Calculated properties

r²SCAN+rVV10 predicts that insizwaite (platinum dibismuthide) has a total magnetic moment per atom of 0.00 Bohr magnetons per atom.

r²SCAN+rVV10 gives Cd13Sb10 (P-1, #2) a cell volume per atom of 28.0 Å3/atom.

r2SCAN predicts that Be16Co6V (Fd-3m, #227) (no spin) has a cell volume per atom of 9.0 Å3/atom.

HSE06 predicts that Ag2P2Si (I-42d, #122) has a calculated band-gap energy of 0.63 eV.

HSE06 predicts that WOCl3 (P-421m) has a calculated band-gap energy of 1.43 eV.

r2SCAN predicts that Li5NBr2 (Immm) has a ΔE_f of -1.12 eV/atom.

r2SCAN predicts that magnesium sulphate (I-4, #82) has a ΔE_f of -2.06 eV/atom. Measurements on MgSO4 (Cmcm) find a formation enthalpy of -1284.9 kJ/mol (298 K).

HSE06 predicts that elpasolite F6HoKRb2 (Fm-3m, #225) (remark: 4f levels left out) has a calculated band-gap energy of 8.33 eV.

r2SCAN gives BaCdSi (P6_3/mmc, #194) a ρ_calc of 5.15 g cm⁻³, a decomposition energy ΔE_d (compound minus competing phases) of -19 meV atom⁻¹, an atomisation energy per atom of 3.03 eV/atom and a total density of states (TDOS) at E_F of 0.12 per eV per atom.

PBE0 gives F5RbSi (Pnma, #62) a calculated band-gap energy of 9.95 eV.

r2SCAN gives Ca2CrAs2 (Ibam) a cell volume per atom of 24.2 Å3/atom.

r²SCANh predicts that K3NaO6Sn2 (C2/m, #12) has a calculated min. direct gap of 4.44 eV, a calculated SOC-corrected band gap of 4.27 eV, a ρ_calc of 4.68 g cm⁻³ and a decomposition energy ΔE_d (compound minus competing phases) of -28 meV atom⁻¹.

r2SCAN gives Pb2Ta (I4/mmm, #139) a total magnetic moment per atom of 0.42 Bohr magnetons per atom.

HSE06 predicts that Bi2Ca2CsK (Pmn2_1, #31) has a calculated min. direct gap of 1.47 eV.

r2SCAN gives Cl9K4NTc2 (P4/mmm, #123) a cell volume per atom of 27.1 Å3/atom.

HSEsol gives AgBr2K (Cmcm, #63) a calculated min. direct gap of 3.23 eV, a ρ_calc of 4.07 g cm⁻³ and a decomposition energy ΔE_d (compound minus competing phases) of 12 meV atom⁻¹.

PBEsol+DMFT at 600 K gives LiMnBO3 (P-1) (double counting: following, kelvin: 600) a proportion of states on the magnetic ions at the poorer edge of the DMFT band gap, defined as 0 if the gap is absent or set by a broad band of 0.0 % and a mean long-time local moment on manganese in dynamical mean-field theory of 4.9 μB.

r²SCAN with spin-orbit coupling predicts that half-Heusler NiSbSc (F-43m, #216) has an energy separation between the valence-band maximum and the split-off band in r2SCAN of 0.104 eV, a spin splitting at the top of the valence band with the r2SCAN meta-GGA of 0.000 meV, a conduction-band-edge spin splitting calculated with r²SCAN of 3 meV, a r²SCAN conduction-band-edge Rashba constant of 0.14 eV Å and a proportion of conduction band edge spin polarization along one axis, r2SCAN meta-GGA of 50 %.

r²SCAN+U gives Mn4NaO8 (C2/m, #12) (remark: the magnetic order is undecided) a total magnetic moment per atom of 0.38 Bohr magnetons per atom.

HSE06 predicts that cubic sodium bismuthide has a calculated band-gap energy of 0.13 eV. When Na3Bi (P63/mmc) is measured, the band gap is 0.3 eV (film, 2 layers, 5 K, scanning tunnelling spectroscopy).

r2SCAN predicts that CaCo2O6Y (Imm2, #44) has a cell volume per atom of 10.1 Å3/atom.

r2SCAN predicts that CeGaNi (P-62m, #189) has a ΔE_f of -0.60 eV/atom.

r²SCAN with independent particles and HSE06's gap, at 589 nm predicts that CsHfO3Tl (Cmcm, #63) (gap: HSE06, wavelength: 589, thickness: 500) has a n at 589 nm (for ħω < direct E_g) of 1.99 and a double refraction at 589 nm (if that is longer than the direct-gap wavelength) of 0.022.

r2SCAN gives Heusler Co2GeZn a ρ_calc of 9.22 g cm⁻³, a decomposition energy ΔE_d (compound minus competing phases) of 41 meV atom⁻¹, an atomisation energy per atom of 3.73 eV/atom and a total density of states (TDOS) at E_F of 0.34 per eV per atom.